DFT results

Q: What does DFT-PBE give for the F_O defect in a sheet of tin oxide SnO (25% F)?
A: The DOS within ~0.4 eV of EF is 0.401 states/eV per atom.

Task: estimate the DFT-PBE result for the (110) surface of Ru2GaAl [P4/mmm] (8.4 Å film).
Answer: calculated band-gap energy 0.00 eV

Task: estimate the DFT-PBE result for the (001) surface of TiGeSi [C2/c] (4.3 Å film).
Answer: DOS within ~0.2 eV of EF 0.791 states/eV per atom

Task: estimate the DFT-PBEsol result for the (001) surface of rutile SnO2 [P42/mnm] (8.0 Å film).
Answer: surface energy σ 2.07 J/m²

Task: estimate the DFT-PBEsol result for tetragonal magnesium zinc oxide Mg3ZnO4 (110) [P4/mmm, No. 123] (6.3 Å film).
Answer: CBM depth below vacuum 2.46 eV

Task: estimate the DFT-PBE result for tetragonal Na-Y-Ag-In compound NaYAgIn (110) [P4mm, No. 99] (10.3 Å film).
Answer: work function 3.19 eV

Task: estimate the DFT-PBE result for tetragonal Hf-Ti-Ru-Cu compound HfTiRuCu (110) [P4mm, No. 99] (8.8 Å film).
Answer: calculated band-gap energy 0.00 eV

Q: What does DFT-PBE give for the Cd_Ga defect (site 1 of 2) in defect chalcopyrite Ga2ZnTe4 (1 in 10) (remark: doubtful)?
A: The substitutional energy is 0.57 eV.

Q: What does PET-OMat-S (machine-learned potential) give for the neutral V_Zn defect (site 2 of 6) in trigonal Zn2SSe [P3m1, No. 156] (36-atom cell, from the pure elements)?
A: The defect formation energy is 3.60 eV.

Q: What does DFT-HSE06 give for the (010) surface of Ge2SeTe [Cm] (4.0 Å film)?
A: The ionization potential is 5.27 eV.

Task: estimate the DFT-PBEsol result for the neutral V_Ca defect in tetragonal calcium zirconium platinum boride CaZrPt6B [P4mm, No. 99] (36-atom cell).
Answer: DOS within ~0.4 eV of EF 0.322 states/eV per atom

Task: estimate the LAK result for the Si_C defect in a sheet of C (under +3.2% of biaxial strain in its plane, 1 in 32).
Answer: ionization potential 4.41 eV

Task: estimate the DFT-PBE result for a neutral Zn vacancy in MgZnO2 [P3m1] (36-atom cell, from the pure elements).
Answer: defect formation energy 5.53 eV

Task: estimate the GFN1-xTB (tight binding) result for the neutral V_Cu defect in hcp Cu (36-atom cell, from the pure elements).
Answer: defect formation energy 0.19 eV
In the lab, Cu (fcc, Fm-3m) shows a vacancy formation energy of 1.29 eV.

Task: estimate the DFT-PBE result for a neutral Mo vacancy in a sheet of MoS2 (under -2.4% of biaxial strain in its plane, 36-atom cell, S-rich).
Answer: defect formation energy 4.55 eV

Task: estimate the DFT-PBEsol result for monoclinic Ru2GeSi [P21, No. 4] (remark: without LO-TO splitting).
Answer: highest Γ-point phonon frequency 428 cm⁻¹

Q: What does PET-OMat-S (machine-learned potential) give for MnP-type PtGe (010) [Pnma, No. 62] (7.5 Å film)?
A: The surface energy σ is 1.02 J/m².

Q: What does DFT-PBEsol give for cubic TiBaO3?
A: The mean high-frequency relative permittivity is 6.768, the direction-averaged n(0) is 2.602 and the Δn (ne − no) is 0.000.
Measurements on TiBaO3 (Pm-3m) find a refractive index of 2.4 (cubic, single crystal, approximate, above Curie point, interferometry). Measurements on TiBaO3 (P4mm) find an electronic permittivity of 5.4 and a size of the birefringence of 0.064 (single crystal, at 600 nm).

Task: estimate the DFT-PBEsol result for a (010)-oriented surface of sinoite (Si2N2O) (5.5 Å film).
Answer: ionization potential 6.40 eV

Q: What does HSE06@PBE give for the neutral V_Se defect (next to 1 Cd and 3 Hg) in trigonal cadmium mercury zinc selenide CdHgZn2Se4 [P3m1, No. 156] (32-atom cell)?
A: The calculated maximum gap around the Fermi energy is 1.198 eV and the calculated highest occupied to lowest unoccupied eigenvalue gap is 1.198 eV.

Task: estimate the DFT-PBE result for KSn2AsBr2 [P-6m2] (remark: without LO-TO splitting).
Answer: highest Γ-point phonon frequency 155 cm⁻¹

Q: What does SevenNet-0 (machine-learned potential) give for orthorhombic Pt-Sn compound PtSn4 (001) [Ccce, No. 68] (12.8 Å film)?
A: The surface energy σ is 0.34 J/m².

Q: What does MACE-MPA-0 (machine-learned potential) give for rhombohedral aluminum oxide Al2O3 [R-3, No. 148]?
A: The cell volume per atom is 9.2 Å3/atom.
Experiment gives Al2O3 (R-3c) a volume of 8.47 Å³/atom (diffraction).

Task: estimate the DFT-r2SCAN result for Na3As-type Rb3As (0001) (10.9 Å film).
Answer: surface energy σ 0.20 J/m²